First-principles data

At the PET-OMat, harmonic, on a structure that the potential relaxed and DFT didn't level, bismuthinite (bismuth trisulfide) (remark: without LO-TO splitting) shows a top optical phonon of 289 cm⁻¹.

According to PET-OMat (a learned potential that was trained on PBE), at its own relaxed structure and not DFT's, B1 niobium(IV) carbide has an energy of formation of -0.47 eV per atom. As measured, NbC (Fm-3m) has a formation enthalpy of -140.45 kJ/mol, or -0.72782 eV/atom (298 K).

At the PET-OMat, Reuss's bound at 300 K, on a structure that the potential relaxed and DFT didn't level, boron nitride (BN) (space group F-43m, no. 216) shows a bulk modulus of 356 GPa. In experiments on it, the bulk modulus is 400 GPa (cubic).

According to vdW-DF3-opt2, GaMnFe2 (space group Fm-3m, no. 225) has a spin moment of Fe of 0.02 μB and a spin moment of Mn of 2.24 μB.

According to r2SCAN+rVV10, Hg3Tl2Se4 (space group C2/c, no. 15) has a cohesive energy of 2.30 eV per atom.

According to DFT-r2SCAN, zinc-blende beryllium telluride has an energy of formation of -0.47 eV per atom.

According to DFT-r2SCAN, tongbaite (chrome carbide) has a lattice constant a of 5.544 Å, a lattice constant b of 2.795 Å and a lattice constant c of 11.504 Å. When it is measured, a = 5.54, b = 2.833, c = 11.494 Å (diffraction, on the paper's own axes).

According to MACE-MPA-0 (a learned potential that was trained on PBE), at its own relaxed structure and not DFT's, α-zirconium monosilicide has an energy of formation of -0.95 eV per atom. In the lab, it shows a formation enthalpy of -37 kcal/mol (FeB type, 298 K).

At the DFT-r2SCAN level, Mo3Fe2O8 (space group P63mc, no. 186) shows a cohesive energy of 5.66 eV per atom.

According to B3LYP, hexagonal CrH (space group P63/mmc) has an energy of formation of 0.11 eV per atom. When it is measured, the formation enthalpy is -6 kJ/mol (298 to 423 K).

At the SCAN level, Zr3Al (space group Pm-3m) shows a volume of 20.9 Å³ per atom. Experimentally, it has a volume of 21.18 Å³/atom (diffraction).

At the PBE0 level, Ru2TiSi (space group Fm-3m) shows a lattice constant a of 5.936 Å. Experimentally, Ru2TiSi (Fm-3m) has a = 5.96 Å (L2_1, powder, XRD Rietveld refinement).

At the DD-RSH-CAM with spin-orbit coupling level, Ba2InSbSe5 (space group Cmc21) (on the r2SCAN+rVV10 structure) shows a calculated band gap of 1.68 eV. Experimentally, it has a band gap of 1.92 eV (powder).

At the PBE0 level, FeBiBa2S5 (space group Pnma, no. 62) shows a lattice constant a of 12.222 Å, a lattice constant b of 8.907 Å and a lattice constant c of 9.029 Å. Measurements on FeBiBa2S5 (Pnma) find a = 12.096, b = 8.893, c = 8.824 Å (orthorhombic Pnma, powder, 300 K, synchrotron XRPD Rietveld, on the paper's own axes).

According to DFT-HSE06, MnNa2Ge2Se6 (space group I4/mcm, no. 140) (remark: in its own antiferromagnetic order) has a net moment of 0.00 μB per atom.

At the r2SCAN0 level, rock-salt titanium mononitride (space group Fm-3m, no. 225) (remark: in its own antiferromagnetic order) shows a net moment of 0.00 μB per atom.

According to LAK, chalcopyrite silver aluminium telluride has a calculated least direct gap of 1.72 eV. In the lab, AgAlTe2 (I-42d) shows a band gap of 2.27 eV (chalcopyrite, 300 K).

At the DFT (LDA) level, VAg2I3O11 (space group Pbca, no. 61) shows a volume of 12.9 Å³ per atom.

According to vdW-DF2, Ti4O7 (space group P-1) has a spin moment of Ti of 0.32 μB.

At the rev-vdW-DF2 level, rutile-type ferrous fluoride shows an elastic constant C33 of 166 GPa, an elastic constant C44 of 33.3 GPa and an elastic constant C66 of 74.2 GPa. As measured, it has a C33 of 173.2 GPa (298 K).

According to PBE0, C49 zirconium disilicide (remark: perhaps far from converged in the k-mesh) has an elastic constant C33 of 322 GPa, an elastic constant C44 of 117 GPa and an elastic constant C66 of 123 GPa.

According to r2SCAN+rVV10, AgGaTe2 (space group I-42d) has an energy of formation of -0.30 eV per atom. When AgGaTe2 (I-42d) is measured, the formation enthalpy is -119.6 kJ/mol (298 K, EMF).

At the r2SCAN+D3 level, scheelite-type lead(II) tungstate (space group I41/a, no. 88) (remark: D3 may have made this false) shows a volume of 14.9 Å³ per atom. In the lab, it shows a volume of 14.99 Å³/atom (290 K, diffraction).

At the OFR2 level, Al (space group Fm-3m) shows a lattice constant a of 3.991 Å. In the lab, Al (Fm-3m) shows a = 4.05 Å (fcc, 298 K, X-ray diffraction).